orthorhombic NbTi2Si6 (space group C222, No. 21), +1.5% axial strain along [010] at fixed cross-section by PBEsol → N(E) within ~0.2 eV of EF 0.313 states/eV per atom
trigonal RuCrN2 (space group P3m1, No. 156) by LDA (remark: doubtful) → ⟨vF⟩ 2.226 10⁵ m/s
WMo3S6Se2 (space group Cm), at 6 GPa by PBE+D3(BJ) → directional harmonic mean hole mass ⟨1/mh*⟩⁻¹ 0.605 m₀
trigonal Cu2InAlSe4 (space group P-3m1, No. 164), +0.75% uniaxial strain parallel to [11-20] by LDA → computed minimum direct band gap 0.710 eV
vacancy-ordered double perovskite Cs2TeI6, +2.4% shear, axes [110] and [001] by PBE0@PBE → computed Eg 2.41 eV; vs measured: unstrained Cs2TeI6 (Fm-3m): optical gap = 1.52 eV (optical)
tetragonal ordered CrSe0.5Te0.5 (space group P4mm, No. 99) by LDA → V/N 19.1 Å³ per atom
NbW3Mo2 (space group Amm2), +0.75% uniaxial strain along [010] by PBEsol → N(E) within ~0.2 eV of EF 0.446 states/eV per atom, strain energy per atom 0.850 meV per atom, uniaxial stress (+ tensile, − compressive) 2.482 GPa
CrCoTe2 (space group P-3m1) by PBEsol → N(E) within ~0.2 eV of EF 0.681 states/eV per atom, ⟨vF⟩ 2.891 10⁵ m/s, spin polarization near EF -6.40 %, highest spin magnetic moment among all atomic sites 2.982 μB
trigonal Mo3ReS5Se3 (space group P3m1, No. 156), +1.6% (0001) biaxial strain by HSE06 (remark: doubtful: the k-mesh, or the interpolation on it, may be too coarse) → highest spin magnetic moment among all atomic sites 0.602 μB
delta1-MoN by r2SCAN → N(E) within ~0.2 eV of EF 0.526 states/eV per atom, ⟨vF⟩ 6.546 10⁵ m/s
1T-TaSe2, -3% (0001) biaxial strain by PBE+D3(BJ) → unit-cell edge length a 3.337 Å, c lattice constant 6.249 Å, mass per unit volume 9.339 g/cm³, mean NN distance 2.580 Å, shortest Ta–neighbor distance in the first coordination shell 2.580 Å, longest Ta bond length in the first coordination shell 2.580 Å; vs measured: unstrained TaSe2 (1T, P-3m1): density = 8.569 g/cm³; unstrained TaSe2 (P-3m1): a = 3.475, c = 6.278 Å (powder XRD)
tetragonal NaCdSb (space group P4/nmm, No. 129) by PBEsol → V/N 26.8 Å³ per atom
Cd2ZnTe3 (space group Cmc21) by LAK → computed Eg 1.62 eV
orthorhombic Hg3SSeTe (space group Imm2, No. 44), constrained to the Cd3SSeTe lattice by PBE → mean NN distance 2.676 Å, average distance from the Hg site to its 4 nearest neighbors 2.712 Å
monoclinic MgCdZnO3 (space group Cm, No. 8), (001) in-plane biaxial strain of +1.5%, no out-of-plane cell relaxation by r2SCAN → mean NN distance 2.020 Å, shortest Mg–neighbor distance in the first coordination shell 1.962 Å, longest Mg bond length in the first coordination shell 2.046 Å
GeSc2SeTe3 (space group Imm2), +4.5% biaxial strain in the (100) plane, other dimensions held by PBE → CBM effective mass 0.52 m₀